Q: What does r2SCAN+D4 give for CaC2-type CeC2 (remark: in its own antiferromagnetic order)?
A: The magnetization M is 0.00 Bohr magnetons per atom.

Task: estimate the DFT (PBE) result for orthorhombic SmCrO3.
Answer: longitudinal sound speed c_l 6.45 km s⁻¹, transverse elastic wave velocity 3.51 km s⁻¹ and θ_D 515 K

Q: What does r2SCAN meta-GGA give for CsCl-type TmCd (Pm-3m)?
A: The isotropic shear modulus is 32.9 GPa, the Young's modulus (isotropic average) is 84.9 GPa, the effective isotropic Poisson ratio is 0.290, the C11 is 89.3 GPa, the C12 is 56.3 GPa and the C13 is 56.3 GPa.

Task: estimate the DFT-LDA result for FeTe2O5Br (#14) (remark: it relaxed far from the starting structure).
Answer: ΔH_f -1.16 eV atom⁻¹

Task: estimate the HSEsol result for scheelite-type BaMoO4.
Answer: K_0 66 GPa
Experimentally, it has a bulk modulus of 56 GPa (scheelite, high-pressure synchrotron powder X-ray diffraction).

Task: estimate the r2SCAN+D3 result for MnGeP2 chalcopyrite (remark: D3 may have made this false; in its own antiferromagnetic order).
Answer: magnetization M 0.00 Bohr magnetons per atom

Q: What does PBE+D3 give for rock-salt SrSe (#225)?
A: The ΔH_f is -2.12 eV atom⁻¹.
Experiment gives SrSe (Fm-3m) a formation enthalpy of -385.8 kJ/mol (298 K).

Q: What does HSE06 hybrid DFT give for Ba2SmInSe5 (#36)?
A: The average volume per atom is 30.8 Å3/atom.
When Ba2SmInSe5 (Cmc21) is measured, the volume is 29.67 Å³/atom (153 K, diffraction).

Q: What does r2SCAN meta-GGA give for ZnO (remark: the highest of several in any direction)?
A: The longitudinal optical phonon frequency at the Γ point is 569 1/cm.
As measured, it has a zone-centre LO phonon of 574 cm⁻¹ (wurtzite, A1 (E parallel to c)).

Task: estimate the r2SCAN meta-GGA result for monoclinic GeP.
Answer: ΔH_f -0.02 eV atom⁻¹
Experimentally, it has a formation enthalpy of -21 kJ/mol, or -0.11 eV/atom (298.15 K).

Q: What does RPBE give for Cs2CdGe3Se8 (#19) (remark: it relaxed far from the starting structure)?
A: The ΔH_f is -0.64 eV atom⁻¹.

Q: What does DFT-LDA give for T1-Mo5Si3?
A: The unit-cell parameter a is 9.555 Å and the c-axis length is 4.839 Å.
Experiment gives it a = 9.648, c = 4.903 Å (tetragonal D8m (W5Si3 type), 300 K, powder XRD refinement).

Task: estimate the r2SCAN0 result for rock-salt SrO (Fm-3m).
Answer: isotropic shear modulus 62.2 GPa, Young's modulus (isotropic average) 154 GPa, effective isotropic Poisson ratio 0.239, C11 191 GPa, C12 52.0 GPa and C13 52.0 GPa
As measured, it has a shear modulus of 58.7 GPa, a Young's modulus of 143 GPa (cubic, polycrystal, 293 K), a Poisson's ratio of 0.212 (rock salt, single crystal, 300 K, Hill average from single-crystal constants, ultrasonic pulse), a C11 of 173 GPa and a C12 of 42.5 GPa (single crystal, 240 K).

Task: estimate the HSEsol result for filled skutterudite PrRu4P12.
Answer: unit-cell parameter a 7.983 Å
Experiment gives it a = 8.042 Å (filled skutterudite).

Q: What does vdW-DF2 give for L12 CrPt3 (Pm-3m)?
A: The unit-cell parameter a is 4.055 Å.
Experimentally, CrPt3 (Pm-3m) has a = 3.874 Å (quoted Cr-Cr distance along the cube edge).

Q: What does HSE06+D3 give for PbTaSe2 (#187)?
A: The magnetization M is 0.05 Bohr magnetons per atom.

Task: estimate the HSE06+D3 result for eulytine-type Bi4Ge3O12.
Answer: K_0 62 GPa

Task: estimate the HSEsol result for Heusler Co2TiAl (#225).
Answer: average volume per atom 12.3 Å3/atom

Task: estimate the DFT (PBE) result for arcanite (K2SO4).
Answer: isotropic shear modulus 12.6 GPa, Young's modulus (isotropic average) 32.7 GPa, effective isotropic Poisson ratio 0.293, C11 47.0 GPa, C12 17.8 GPa and C13 16.4 GPa
Experiment gives it a shear modulus of 17.4 GPa, a Young's modulus of 44.1 GPa and a Poisson's ratio of 0.27.

Task: estimate the rev-vdW-DF2 result for Fe2P-type Pt2Ge (#189).
Answer: unit-cell parameter a 6.802 Å and c-axis length 3.504 Å
Experiment gives it a = 6.68, c = 3.53 Å (Fe2P type).

Task: estimate the B3LYP result for B2 HfCo (#221).
Answer: ΔH_f -0.50 eV atom⁻¹
Experimentally, HfCo (Pm-3m) has a formation enthalpy of -0.444 eV per atom (by direct synthesis calorimetry).

Q: What does HISS give for Cu2CdSiS4 (#31) (structure relaxed at the r²SCAN level)?
A: The computed smallest direct gap is 2.90 eV.
Experiment gives it a band gap of 2.45 eV (orthorhombic).

Q: What does r2SCAN meta-GGA give for Na2CdGe2S6 (#9)?
A: The average volume per atom is 24.5 Å3/atom.
As measured, Na2CdGe2S6 (Cc) has a volume of 23.99 Å³/atom (296 K, diffraction).

Task: estimate the HSEsol result for EuMg2Sb2 (#164).
Answer: ΔH_f -0.90 eV atom⁻¹

Q: What does vdW-DF2 give for A15 Nb3Sn (#223)?
A: The magnetization M is 0.00 Bohr magnetons per atom.

Q: What does DFT (PBEsol) give for HfAu (#129)?
A: The ΔH_f is -0.58 eV atom⁻¹.

Task: estimate the BLYP result for Sr (#225).
Answer: magnetization M 0.00 Bohr magnetons per atom

Task: estimate the revPBE result for orthorhombic ZnSb.
Answer: isotropic shear modulus 26.7 GPa, Young's modulus (isotropic average) 66.3 GPa, effective isotropic Poisson ratio 0.243, C11 73.5 GPa, C12 26.8 GPa and C13 25.9 GPa
Experimentally, it has a shear modulus of 32.2 GPa (at 300 K, from ultrasonic elastic constants), a Young's modulus of 80.6 GPa (single crystal, 300 K, Hill average of ultrasonic elastic constants) and a Poisson's ratio of 0.253 (single crystal, 300 K, Hill average of ultrasonic elastic constants).

Task: estimate the r2SCAN+D3 result for WAl4 (#8).
Answer: magnetization M 0.00 Bohr magnetons per atom

Q: What does HSE06 with spin-orbit coupling give for Tl4CdI6 (#128) (cell and ions relaxed in r2SCAN+rVV10)?
A: The computed VBM–CBM gap is 2.23 eV.
In experiments on it, the band gap is 2.8 eV (direct).

Task: estimate the PBE0 result for stibnite Sb2S3 (#62).
Answer: ΔH_f -0.27 eV atom⁻¹
Experiment gives it a formation enthalpy of -157.7 kJ/mol (298 K).

Task: estimate the revTPSS result for scheelite-type CaMoO4 (I41/a).
Answer: computed smallest direct gap 3.47 eV
As measured, it has a band gap of 3.87 eV (powder, optical band gap).